PBEsol run on Si2GeSn (100) [Ama2], slab thickness 10.0 Å, H-passivated finished: calculated band gap Eg = 0.71 eV
PBEsol run on BiCuRb5Sb [R3m] finished: calculated band gap Eg = 0.43 eV
HISS run on Ag2RhMg3 (10-10) [P-3m1], 11.8 Å thin film finished: calculated band gap Eg = 0.00 eV
HSE06 run on Mo3V [Fm-3m] finished: calculated band gap Eg = 0.00 eV
r2SCAN+rVV10 run on AgPt4 (110) [I4/m], 13.3 Å thin film finished: calculated band gap Eg = 0.00 eV
HSE06 run on Cu2AuY3Mg3 (10-10) [P-62m], 19.2 Å thin film finished: calculated band gap Eg = 0.00 eV
GLLB-SC run on InAlAs2 [P3m1], (11-20) surface, 4.1 Å film finished: calculated band gap Eg = 3.46 eV
HISS run on Ga2Ag3 (0001) [R-3], 10.7 Å thin film finished: calculated band gap Eg = 0.00 eV
HSE06 run on Pb5S3Te2 (010) [R-3m], 4.3 Å thin film finished: calculated band gap Eg = 1.93 eV
HISS run on GaPd2Y, (100) thin film, ~7 Å thick, outermost Ga replaced by In finished: calculated band gap Eg = 0.00 eV
HSE06 run on sulvanite Cu3VS4 [P-43m] finished: calculated band gap Eg = 2.13 eV [experiment: optical gap = 1.3 eV (at an unstated temperature, by infrared absorption)]
rev-vdW-DF2 run on GaIr2LaGe (100) [P4/nmm], 8.4 Å thin film finished: calculated band gap Eg = 0.00 eV
GAM run on InGaSe3 [P21/m] finished: calculated band gap Eg = 0.56 eV
SCAN run on Ag3PSe4 [Pmn21] finished: calculated band gap Eg = 0.78 eV
PBEsol run on TiAl [I41/amd], (001) surface, 10.9 Å film finished: calculated band gap Eg = 0.00 eV [experiment: bulk TiAl (P4/mmm): band gap = 0 eV (metallic, no gap)]
LDA run on Mg4RhAu2Ag [R-3m], (11-20) surface, 11.3 Å film finished: calculated band gap Eg = 0.00 eV